Compound; Symmetry; Case; observed; Functional; Remark; Result
Na3TaNb2O9; Cmmm; -; -; SevenNet-0 (machine-learned potential); -; frequency of the lowest Γ-point optical mode (negative values denote imaginary frequencies) -152.2 cm^-1
TiSiC2; P3m1; -; -; WC; -; computed energy band gap 0.90 eV
ordered Sn0.5Ge0.5Te; -; nanosheet, biaxial in-plane strain ε = +2%; -; PBEsol; -; electron effective mass 0.11 m0
orthorhombic LaLuO3; -; -3% axial strain in the [010] direction; -; PBE; -; "unit cell dimension a 6.058 Å; b 8.147 Å; unit-cell parameter c 5.872 Å; ρ 8.293 g cm⁻³; average nearest-neighbor distance 2.229 Å; d_min(Lu–first shell) 2.183 Å"
CdZnSSe; P3m1, #156; (0001)-plane biaxial strain: +2.4%; -; PBE+D4; -; atomic volume 24.9 Å3/atom
Hf5Zr2C7; I4/mmm; -3% biaxial strain in the (001) plane; -; PET-OMAD-S (machine-learned potential); -; atomic volume 11.8 Å3/atom
IrOTe; P3m1, #156; -; -; MACE-MPA-0 (machine-learned potential); without LO-TO splitting; highest optical phonon frequency at Γ 273 cm^-1
ordered Hf0.5Zr0.5O2; P21/c, #14; -; -; vdW-DF-cx; doubtful: it includes the strain energy of another functional's geometry; energy relative to the R-3m phase 16.47 meV atom⁻¹
scandium vanadium silicide ScVSi2; Pmc21, #26; +4.5% axial strain in the [001] direction; -; WC; -; near-Fermi-level density of states (DOS, window half-width ≈ 0.2 eV) 0.428 states/eV per atom
lead silicide PbSi2; C2/m, #12; lattice fixed to that of SnSi2; -; MS2; -; computed energy band gap 0.00 eV
Ga3AlP4; Amm2; +1% biaxial strain in the (001) plane; -; PBE; -; "hole effective mass (harmonic mean over directions) 0.227 m0; strain energy Es 1.655 meV atom⁻¹; average in-plane stress (tensile positive) 1.268 GPa"
L12 Fe3Pt; Pm-3m, #221; -; volume = 14.49 Å³/atom (diffraction); PBE; -; atomic volume 13.0 Å3/atom
Sc2InAl3Cu3O12; Cm, #8; -; -; r2SCAN; -; Cu-site bond length averaged over the 4 nearest neighbours 1.960 Å
Ba2BiNbO6; I4/m; -; -; TPSS; -; electron effective mass 0.60 m0
strontium titanium oxide SrTiO3; P63/mmc, #194; -; SrTiO3 (Pm-3m): band gap = 3.2 eV (bulk); PBE0; -; computed energy band gap 4.11 eV
La2NiZnS6; R-3; at 4 GPa; -; WC; -; computed energy band gap 0.00 eV
SnSiO4; Pmma; at 4.5 GPa; -; r2SCAN; -; "first-shell O bond distance (max.) 1.871 Å; volumetric change -3.619 %"
wurtzite AlN; P63mc, #186; lattice fixed to that of GaN; AlN (wurtzite, P63mc): bulk modulus = 208 GPa (powder, high-pressure XRD); PET-MAD-S 1.6 (machine-learned potential); -; bulk modulus B 144 GPa
Cd2Hg2S3Se; P3m1, #156; -; -; PET-OMat-S (machine-learned potential); -; "isotropic shear modulus μ (Hill approximation) 16.08 GPa; isotropic Young's modulus in the Voigt–Reuss–Hill (VRH) scheme 43.50 GPa; stiffness matrix element C11 71.19 GPa; stiffness matrix element C12 41.02 GPa; stiffness matrix element C13 34.45 GPa; stiffness matrix element C33 80.53 GPa"
B4NAsSb2; R3m, #160; -; -; r2SCAN; -; near-Fermi-level density of states (DOS, window half-width ≈ 0.2 eV) 0.083 states/eV per atom
MnFeOS; R3m, #160; -; -; LDA; -; "near-Fermi-level density of states (DOS, window half-width ≈ 0.2 eV) 0.851 states/eV per atom; ⟨vF⟩ 2.869 10⁵ m/s; spin polarisation in the vicinity of the Fermi level -25.94 %; maximum local spin moment 4.038 μB"
ZrTa intermetallic; Cmmm, #65; -; -; PBEsol; -; atomic volume 19.4 Å3/atom
ordered Ge2.5Si0.5N4; R-3m, #166; (10-10)-plane biaxial strain: -1%; -; PBEsol; -; "strain energy Es 3.641 meV atom⁻¹; average in-plane stress (tensile positive) -5.866 GPa"
monoclinic ZrO2; P21/c; +1.5% biaxial strain in the (001) plane; unstrained ZrO2 (monoclinic, P21/c): band gap = 5.83 eV (direct); HSE06@PBE; -; computed energy band gap 5.51 eV
NiO; R-3m; -; -; BLYP; -; net magnetic moment μ 0.00 μB per atom
chalcopyrite ZnSiAs2; -; (100)-plane biaxial strain: -1%; -; PBEsol; without LO-TO splitting; highest optical phonon frequency at Γ 398 cm^-1
potassium tantalum bismuth oxide K2TaBiO6; P4/mmm, #123; -; -; HSE03; -; computed energy band gap 0.00 eV
Cd6HgTe7; R3m; -1.5% uniaxial strain along [0001]; -; Stillinger-Weber (force field); -; atomic volume 33.7 Å3/atom
niobium selenide NbSe2; -; nanosheet; -; optB88-vdW; -; work function φ 5.71 eV
VH; Fm-3m; on the lattice of CoH; -; WC; -; computed energy band gap 0.00 eV
CsCl-type LiHg; Pm-3m, #221; -; -; r2SCAN; -; "stiffness matrix element C44 29.12 GPa; isotropic Poisson ratio (VRH) 0.283; aggregate compressional wave velocity VP 2.523 km/s; speed of sound (shear waves, polycrystal) 1.388 km/s; elastic Debye temperature θD 175.1 K"
Pt3Zn3TlSn intermetallic; Amm2, #38; -; -; PBE; -; near-Fermi-level density of states (DOS, window half-width ≈ 0.2 eV) 0.282 states/eV per atom